We ran DFT-PBEsol on GaBP$_2$ (P3m1, trigonal) (+1% biaxial strain in the (0001) plane) and found that its isotropic aggregate V$_S$ is 4.599 km s⁻¹ and its θ$_D$^el is 602.1 K.

When CaZnO$_2$ (I4$_1$/amd, tetragonal) is calculated with SevenNet-0 (machine-learned potential), the cell volume per atom is 12 Å^3/atom.

When unstrained ZnTe (F-43m) is measured, the longitudinal speed of sound is 3.8 km/s (298 K). When unstrained ZnTe (cubic, F-43m) is measured, the Debye temperature is 225 K (single crystal). We ran DFT-PBEsol on ZnTe (F-43m) (-1% biaxial strain in the (001) plane) and found that its longitudinal wave speed c$_L$ in a polycrystal is 3.860 km s⁻¹, its isotropic aggregate V$_S$ is 2.042 km s⁻¹ and its θ$_D$^el is 224.8 K.

We ran DFT-PBEsol on KLiSe (P4/nmm) (+1.5% biaxial strain in the (110) plane, other dimensions held) and found that its mean nearest-neighbour (NN) spacing is 2.876 Å, its shortest K nearest-neighbour distance is 3.324 Å and its maximum first-shell bond length around potassium is 3.418 Å.

When LaAl$_3$ (P6$_3$/mmc, hexagonal) is calculated with PET-OMat-S (machine-learned potential), the cell volume per atom is 25 Å^3/atom.

When B2 MgLa (Pm-3m) (-1% uniaxial strain along [001]) is calculated with PET-OMat-S (machine-learned potential) (remark: without LO-TO splitting), the ω$_{max}$(Γ) is 193 cm-1.

When ScAgSe$_2$ (P$\bar{3}$m1, trigonal) is calculated with DFT (LDA), the calculated smallest valence-to-conduction band gap at the same k-point is 0.925 eV.

We ran DFT-PBE on TiTaVC$_2$ (R3m, rhombohedral) (remark: doubtful: it includes the strain energy of another functional's geometry) and found that its formation enthalpy is -0.6 eV atom⁻¹.

When ScGaAlN$_3$ (P3m1, trigonal) is calculated with DFT-PBEsol, the cell volume per atom is 10 Å^3/atom.

When ordered Ta$_{0.5}$Nb$_{0.5}$N (P4/mmm, tetragonal) is calculated with DFT-PBE, the density of electronic states g(E) within roughly 0.2 eV on either side of the Fermi level is 0.473 states/eV per atom.

We ran DFT-PBEsol on ScAl2N3 (I-4m2) and found that its lowest q = 0 optical phonon frequency ν$_{opt}$ (minus sign if imaginary) is 208.0 cm-1, its average high-frequency dielectric constant is 5.561, its static refractive index n(0) averaged over directions is 2.358 and its birefringence n$_∥$ − n$_⊥$ relative to the optic axis is 0.032.

We ran PET-OMAD-S (machine-learned potential) on ordered TiPtGe$_{0.5}$Si$_{0.5}$ (P$\bar{4}$m2, tetragonal) and found that its cell volume per atom is 17 Å^3/atom.

We ran DFT-PBE on ordered Ta$_{0.5}$Nb$_{0.5}$Ru (P4/mmm, tetragonal) and found that its cell volume per atom is 16 Å^3/atom.

When CdAs2O6 (P-31m) (+0.75% uniaxial strain along [0001]) is calculated with HSE06@PBE, the calculated band-gap energy is 3.9 eV.

We ran PW91 on ordered GaP$_{0.5}$Sb$_{0.5}$ (R$\bar{3}$m, rhombohedral) and found that its density of electronic states g(E) within roughly 0.2 eV on either side of the Fermi level is 0.421 states/eV per atom, its avg. Fermi velocity v$_F$ is 9.495 10⁵ m/s, its intraband plasma frequency ω$_p$ (isotropic average) is 7.859 eV, its intraband plasma energy for polarisation parallel to the basal plane is 8.028 eV, its Drude plasma energy ħω_p along the c axis is 7.510 eV and its direction-averaged ρλ is 8.906 10⁻¹⁶ Ω m².

We ran PBE+SOC on Heusler TiRu$_2$Al and found that its density of electronic states g(E) within roughly 0.2 eV on either side of the Fermi level is 0.872 states/eV per atom and its avg. Fermi velocity v$_F$ is 3.308 10⁵ m/s.

When W$_2$IrAg (Pmm2, orthorhombic) is calculated with DFT-PBEsol, the ρ(300 K) is 29 μΩ-cm.

When K$_2$Te (Fm$\bar{3}$m, cubic) is calculated with DFT (LDA), the calculated smallest valence-to-conduction band gap at the same k-point is 2.092 eV.

In the lab, RbBr (NaCl structure, Fm-3m) at ambient pressure shows a bulk modulus of 13 GPa (298 K, adiabatic). When rock-salt RbBr (Fm$\bar{3}$m, cubic) (at 1.5 GPa) is calculated with DFT-PBE, the bulk elastic modulus is 19 GPa.

When ZnHgS2 (P-4m2) is calculated with PET-OMAD-S (machine-learned potential), the bulk elastic modulus is 67 GPa.

When TiWN$_2$ (P$\bar{6}$m2, hexagonal) is calculated with DFT (LDA), the cell volume per atom is 10 Å^3/atom.

When Ca$_2$ZnN$_2$ (I4/mmm, tetragonal) is calculated with GLLB-SC, the m$_h$* (harmonic average over directions) is 1.233 m_0.

When IrSi (Pnma, orthorhombic) (on the lattice of NiSi) is calculated with optB86b-vdW, the density of electronic states g(E) within roughly 0.2 eV on either side of the Fermi level is 0.493 states/eV per atom.

When KZnAs (P$\bar{6}$m2, hexagonal) is calculated with SCAN, the electron effective mass m* is 0.07 m_0.

When ReSTe (F-43m) is calculated with DFT-r2SCAN, the calculated band-gap energy is 0.3 eV.

Experiment gives Rb3Sb (Fm-3m) a band gap of 1.0 eV (cubic, Li3Bi type, p-type). When cubic Rb3Sb (Fm-3m) is calculated with GW (G0W0 from LDA), the calculated smallest valence-to-conduction band gap at the same k-point is 1.239 eV.

When Ca$_3$BN$_3$ (P4/mmm, tetragonal) (-3.6% biaxial strain in the (001) plane, other dimensions held) is calculated with HSE06@PBE, the calculated band-gap energy is 1.6 eV.

Experiment gives unstrained Pd (Fm-3m) a volume of 14.71 Å³/atom (diffraction). We ran DFT-r2SCAN on Pd (Fm$\bar{3}$m, cubic) (+1.5% biaxial strain in the (001) plane) and found that its cell volume per atom is 15 Å^3/atom.

We ran HSEsol on half-Heusler ZrCoAs and found that its calculated band-gap energy is 1.9 eV.

When ordered WGe$_{0.5}$Si$_{0.5}$ (P$\bar{6}$m2, hexagonal) is calculated with DFT (LDA), the calculated band-gap energy is 0.0 eV.

Experiment gives IrO2 (P42/mnm) a resistivity of 28 μΩ cm (rutile, single crystal, in the basal plane, 300 K, resistivity) and a resistivity of 49 μΩ cm (rutile, single crystal, along c, 300 K, resistivity). When IrO$_2$ (P4$_2$/mnm, tetragonal) is calculated with DFT-PBEsol, the basal-plane ρ$_e$-ph at 300 K is 6.949 μΩ-cm, the ρ$_{ph}$(300 K) along c is 11.28 μΩ-cm, the electron-phonon coupling constant λ is 0.156 and the conduction-electron mean free path at 300 K is 16.31 nm.

When InBN2 (P-4m2) is calculated with DFT-PBEsol, the cell volume per atom is 10 Å^3/atom.